Computed values

GGA-PBEsol run on cubic Sn3N4 (I-43d, #220), P = 15 GPa finished: computed lowest direct band-gap energy E_dir = 1.129 eV [experiment: Sn3N4 (γ, spinel, Fd-3m) at ambient pressure: band gap = 1.6 eV (direct, approximate)]
DFT-LDA run on monoclinic Ag2TaNbO6 (Cm, #8) finished: computed lowest direct band-gap energy E_dir = 1.691 eV
HSE06 hybrid DFT run on tetragonal Zr2GeSiO8 (I-4m2, #119) finished: computed lowest direct band-gap energy E_dir = 6.592 eV
GGA-PBE run on monoclinic ordered Al0.5In0.5N (Pm, #6), constrained to the ScInN2 lattice finished: computed lowest direct band-gap energy E_dir = 1.015 eV [experiment: Al0.5In0.5N (alloy, wurtzite, P63mc): optical gap = 2.56 eV (film, sputtered on sapphire, degenerate n-type 10^20-10^21 cm-3, Burstein-Moss shifted)]
GGA-PBEsol run on GeSiN2O (Cc), +1.5% biaxial strain in the (100) plane finished: computed lowest direct band-gap energy E_dir = 3.420 eV
r2SCAN meta-GGA run on rhombohedral HfZr2TiO8 (R-3m, #166) finished: computed lowest direct band-gap energy E_dir = 2.442 eV
HSE06@PBE run on ordered W0.25Mo0.75S2, free-standing 2D crystal, uniaxial Δa/a_0 = +4.5% at fixed transverse dimensions, with a the shortest lattice vector finished: computed lowest direct band-gap energy E_dir = 1.934 eV
GGA-PBE run on M'-YTaO4 (P2/c) finished: computed lowest direct band-gap energy E_dir = 4.445 eV [experiment: YTaO4 (C2/c): band gap = 5.0 eV (transmittance)]
HSE06@PBE run on ZnAl2O4 spinel (Fd-3m, #227), (001) plane strained biaxially by +3% finished: computed lowest direct band-gap energy E_dir = 5.434 eV
GGA-PBE run on YSc2InN4 (Pmm2), +1.6% biaxial strain in the (001) plane finished: computed lowest direct band-gap energy E_dir = 0.765 eV
HSE06@PBE run on monoclinic Hf3SiO8 (P2/m, #10), P = 4 GPa finished: computed lowest direct band-gap energy E_dir = 4.931 eV
AM05 run on Bi4PO4Br (C2/m), on the lattice of Bi4PO4I finished: computed lowest direct band-gap energy E_dir = 0.309 eV
PBE0@PBE run on ZnTe, [110] axis strained uniaxially by +3% finished: computed lowest direct band-gap energy E_dir = 2.505 eV [experiment: unstrained ZnTe (F-43m): band gap = 2.26 eV (298 K)]
GGA-PBE run on monoclinic TaNbO5 (P2_1/m, #11) finished: computed lowest direct band-gap energy E_dir = 2.811 eV
GGA-PBEsol run on monoclinic ordered Ge0.5Si2.5N4 (Pm, #6), (001) plane strained biaxially by -2% finished: computed lowest direct band-gap energy E_dir = 4.226 eV
HSE06 hybrid DFT run on 3C-AlN, (001) plane strained biaxially by -0.8% finished: computed lowest direct band-gap energy E_dir = 5.543 eV [experiment: AlN (F-43m): smallest direct gap = 5.93 eV (film, spectroscopic ellipsometry)]